DFT results

CaRbCsCl₄ (I4mm) by hybrid DFT (HSE06) => calculated band gap E_g 6.31 eV
SrGa2O4 (P21/m) by WC => calculated band gap E_g 3.28 eV [measured: SrGa2O4 (phase not stated): optical gap = 4.7 eV (optical absorption)]
AlIn₄AgSe₈ (P4̄2m) by hybrid DFT (HSE06) => calculated band gap E_g 1.35 eV
CuMnSe₂ (P4̄m2) by HSEsol => calculated band gap E_g 0.00 eV
SbPSSe₂ (Cm) by CAM-B3LYP (remark: doubtful) => calculated band gap E_g 3.11 eV
ZrHf₂S₂TeSe₃ (Cm) by HSE06+D3(BJ) => calculated band gap E_g 0.63 eV
alpha-GaAgO₂ (R3̄m), +4.5% shear strain between [1-100] and [11-20] by GW (G0W0 from PBEsol) => calculated band gap E_g 1.63 eV [measured: unstrained GaAgO2 (R-3m): optical gap = 2.4 eV (powder, optical onset)]
Cu₃K₂RbCl₆ (C2/m) by HISS => calculated band gap E_g 5.47 eV
VCsS₂ (C2/c), on the lattice of CsVSe2 by PBEsol+DMFT => calculated band gap E_g 0.00 eV
BaGa2Te4 (Cccm) by DD-PBE0 => calculated band gap E_g 1.35 eV
Ta₂O₅ (Pmmn), +4.5% biaxial strain in the (001) plane, other dimensions held by TASK => calculated band gap E_g 3.04 eV [measured: unstrained Ta2O5 (phase not stated): band gap = 3.9 eV]
GdCsO₂ (P6₃/mmc) by RS-DDH => calculated band gap E_g 4.49 eV
Cu₃W (P6₃/mmc) by hybrid DFT (HSE06) => calculated band gap E_g 0.00 eV
RhRbSe₂ (R3̄m), on the lattice of CsRhSe2 by DD-r²SCANH => calculated band gap E_g 1.52 eV
AgCuAl (P-3m1), on the lattice of PtCuAl by hybrid DFT (HSE06) => calculated band gap E_g 0.00 eV
CrW₂Se₄Te₂ (P3m1) by PBEsol+DMFT (remark: not the ground state) => calculated band gap E_g 0.42 eV